According to GFN1-xTB (tight binding), Nb₁₅Cr [#65] has a V/N of 18.4 A^3/atom. According to DFT (r2SCAN), Ir₃CuAl₄ [#123] has an a of 2.971 Å, a c of 12.04 Å, a density ρ of 11.69 g/cc and a ⟨dNN⟩ of 2.579 Å. According to hybrid DFT (HSE06), MgHgTe₂ [#43] has a computed band gap Eg of 1.58 eV. At the DFT (r2SCAN) level, Cu3Bi [Pmmn] shows a computed band gap Eg of 0.00 eV. At the DFT (PBEsol) level, Co₂NiAl [#225] (under uniaxial strain of +0.8% in the [111] direction) shows an orbital moment of the most magnetic element of 0.033 μ_B, a strain energy of 0.790 meV/atom and a tension-positive uniaxial stress of 3.055 GPa. According to DFT (PBEsol), TiPtNi₂Si₄ [#6] (under uniaxial strain of -2% in the [001] direction) has a V/N of 13.5 A^3/atom. According to r2SCAN-L, Y₃Sb₂Bi [#164] has a DOS within ~0.4 eV of EF of 0.134 states/eV per atom. At the PET-MAD-S 1.6+D3(BJ) (machine-learned potential) level, C₁₀H₈N₂S₂ [#14] (at 1.5 gigapascals) shows a V/N of 9.7 A^3/atom. As measured, C10H8N2S2 (P21/c) at ambient pressure has a volume of 10.94 Å³/atom (153 K, diffraction). According to r2SCAN+D3(BJ), C₁₅H₇Cl₂N₄O₂ [#14] has a V/N of 11.3 A^3/atom. As measured, C15H7Cl2N4O2 (P21/c) has a volume of 11.85 Å³/atom (293 K, diffraction). According to DFT (r2SCAN), Ba₂Cu₂Cr₂TeS₅ [#6] has a Voigt–Reuss–Hill shear modulus of 32.44 GPa, a polycrystalline Young's modulus (Hill) of 81.93 GPa, a maximum spin magnetic moment on a single atom of 3.033 μ_B, a Poisson's ratio (Hill) of 0.263, a polycrystalline P-wave velocity of 4.512 km/s and a speed of sound (shear waves, polycrystal) of 2.559 km/s. At the DFT (r2SCAN) level, Ga₃AlNP₃ [#25] shows a density ρ of 4.069 g/cc, a ⟨dNN⟩ of 2.212 Å, an a of 3.673 Å, a cell length b of 3.721 Å, a c of 10.24 Å and a mean bond length between the P site and its 4 nearest neighbours of 2.321 Å. At the DFT (r2SCAN) level, Ag₃P₁₁ [#8] (-1.5% biaxial strain parallel to (001)) shows a conduction-band effective mass of 0.48 m_0.